formula & symmetry & functional & remark & result & observed \\
\hline
orthorhombic TiBe$_5$N$_4$ & Pmma & r²SCAN & - & net magnetization 0.00 μB/atom & - \\
Ge12Si11 & Pm-3n & r²SCAN+rVV10 & - & net magnetization 0.00 μB/atom & - \\
trigonal Zn$_2$CuNiSb & P3m1 & r²SCAN+rVV10 & - & cell volume per atom 15.4 Å^3/atom & - \\
(102)-oriented tetragonal Ga$_2$ZnSiAs$_4$ surface & I$\bar{4}$2m & r²SCAN & on (102), with the saddle 0.68 eV below the gas & r²SCAN barrier height E$_b$ for dissociative chemisorption of gaseous NH$_3$ 0.00 eV & - \\
Ca6MgGa5 & Cmmm & r²SCAN & - & net magnetization 0.00 μB/atom & - \\
Ni3Ga3Ge2 & R-3m & r²SCAN & - & calculated energy gap 0.00 eV & - \\
hexagonal Bi$_2$Te$_2$S & P6$_3$mc & rev-vdW-DF2 & - & cell volume per atom 31.9 Å^3/atom & Bi2Te2S (R-3m): volume 32.29 Å³/atom (diffraction) \\
monoclinic ordered FeSb$_{0.5}$As$_{1.5}$ & P2$_1$ & r²SCAN+rVV10 & - & modulus of rigidity 84 GPa; modulus of elasticity in tension 201 GPa & - \\